formula, symmetry, case, method, volume [Å³ per atom], measured
BaCuSe2, P4/nmm, -, r²SCAN, 27, -
erbium chloride (ErCl3), C2/m, -, vdW-DF3-opt2, 29, -
Y3Ni13B2, P6/mmm, -, r²SCAN, 13, -
Ra3Dy4O9, P-62c, without spin polarization, r²SCAN, 18, -
FeSBr, Pca21, -, r²SCAN+rVV10, 25, -
CoMn2Fe3O8, P-1, -, r²SCAN, 11, -
Rb2LiCrI6, P-3m1, -, r²SCAN, 39, -
Cs2HgPtCl6, I4/mmm, -, r²SCAN, 31, -
lutetium tantalate (LuTaO4), Pnc2, -, HSE06, 13, LuTaO4 (P2/c): volume = 11.92 Å³/atom (diffraction)
BaMg2Ge2, I4/mmm, -, r²SCAN+rVV10, 24, volume = 24.71 Å³/atom (diffraction)
PdZrF6, R-3, -, r²SCAN, 15, -
Li2SiH4Cl2, P3, -, r²SCAN+rVV10, 16, -
LuZnFeO4, R3m, -, r²SCAN+U, 12, -
Fe6ZnGe6, P6/mmm, -, r²SCAN, 14, -
LiYbSn, P63/mmc, -, r²SCAN, 24, -
Fe6IrGe, R-3m, -, r²SCAN, 13, -
vacancy-ordered double perovskite Cs2SnCl6, Fm-3m, -, r²SCAN, 32, volume = 30.78 Å³/atom (diffraction)
VKrF4, P4/mbm, -, r²SCAN+rVV10, 17, -
bismuth orthosilicate (Bi4Si3O12), P-43m, without spin polarization, r²SCAN, 27, Bi4Si3O12 (I-43d): volume = 14.32 Å³/atom (diffraction)
CrMoO4, Cmmm, -, r²SCAN+U, 11, -
V4H7, P-43m, -, r²SCAN, 6, -
Tl3AgSe2, P21/m, -, r²SCAN, 30, -
CaMnP2, I-42d, -, PBE, 21, -
Ruddlesden-Popper Ba2ZrO4, I4/mmm, -, HSE06, 17, volume = 17.16 Å³/atom (diffraction)
GdRuSi, P4/nmm, -, r²SCAN, 20, volume = 19.11 Å³/atom (diffraction)
K2CdSn, P63/mmc, -, r²SCAN, 36, -
Li3MnFe2O6, C2/m, -, r²SCAN+U, 9, -
ordered AuI0.5Br0.5, C2/m, -, r²SCAN+D4, 31, -
NbTe2Br6, P-1, -, r²SCAN+rVV10, 33, -
B2 YIr, Pm-3m, -, PBE, 20, volume = 19.65 Å³/atom (diffraction)
Li15Sr2Ga2, R-3m, -, PBEsol, 21, -
YSc2Ge, P4/mmm, -, r²SCAN, 24, -